First-principles data

formula & space group & case & functional & calculated direct gap E$_g$,dir [eV] & expt. \\
\hline
alpha-trizinc diphosphide & P4$_2$/nmc & - & HSE06@PBE & 1.006 & band gap 1.5 eV (300 K, direct) \\
ditantalum pentoxide & Cmmm & uniaxial [001] strain of -2.4%, laterally clamped & HSE06@PBE & 4.659 & unstrained Ta2O5 (Amm2): band gap 4.0 eV (powder, diffuse reflectance) \\
lanthanum lutetium oxide & P3m1 & P = 8 GPa & PBE & 4.482 & LaLuO3 (perovskite, Pnma) at ambient pressure: optical gap 5.6 eV \\
matlockite (PbFCl) & P4/nmm & - & GLLB-SC & 5.978 & band gap 5.2 eV (single crystal, reflection spectroscopy) \\
WMoS$_4$ & - & 2D sheet, +3% in-plane biaxial strain & HSE06@PBE & 2.052 & - \\
tetragonal lead(II) titanate & P4mm & biaxially strained by +2% in the (001) plane & B3LYP & 3.421 & - \\
α-gallium sesquioxide & - & - & optB88-vdW & 3.146 & smallest direct gap 5.3 eV (α (corundum)) \\
ZrSn$_3$S$_8$ & - & 2D sheet, uniaxial strain of +1.5% in the sheet plane, transverse to the shortest primitive vector, no Poisson relaxation & PBE & 1.158 & - \\
NaLiClI & R3m & - & r2SCAN & 3.987 & - \\
t-zirconium(IV) oxide & - & biaxially strained by -0.75% in the (110) plane & GW (G₀W₀@PBE) & 5.553 & ZrO2 (tetragonal, P42/nmc): smallest direct gap 5.87 eV (film, nanostructure, 5 nm layers in Al2O3 nanolaminate, Al2O3 absorption subtracted, optical transmission and reflection) \\
RbMg4LaAs4 & P2/m & - & r²SCAN0 & 2.430 & - \\
cadmium monosulfide & P3$_1$21 & - & PBE & 0.850 & CdS (hexagonal, P63mc): band gap 2.53 eV \\
tungsten dinitride & Fd$\bar{3}$m & uniaxial strain ε = +4.5% along [001] & HSE06@PBE & 1.481 & - \\
Ga2Al3BN6 & P3m1 & on the lattice of In2Al3BN6 & LDA & 2.257 & - \\
LaAgO$_2$ & R$\bar{3}$m & cell parameters taken from LuAgO$_2$ & r2SCAN & 2.982 & - \\
Ga$_2$PAs & P3m1 & - & HSE06@PBE & 1.525 & GaP0.5As0.5 (alloy, F-43m): smallest direct gap 2.04 eV (polycrystal, 1e+17 carriers per cm³, 300 K, electroreflectance) \\
Sc$_2$Al$_3$B$_3$N$_8$ & Pm & - & HSE06 & 3.530 & - \\
BaMgZrTiO$_6$ & F$\bar{4}$3m & - & HSE06 & 2.837 & - \\
InAlAsSb & Pmm2 & - & HSE06 & 0.896 & - \\
BaSrZr2O6 & P4/mmm & - & WC & 3.437 & - \\
zinc-blende tin monocarbide & - & P = 4 GPa & HSE06 & 1.652 & - \\
TiSi6C7 & R3m & - & r2SCAN & 1.673 & - \\
AuAlAsI & R3m & - & HSE06@PBE & 1.670 & - \\
cinnabar mercury(II) telluride & P3$_1$21 & - & HSE06 & 0.990 & HgTe (F-43m): band gap 0.0 eV (300 K) \\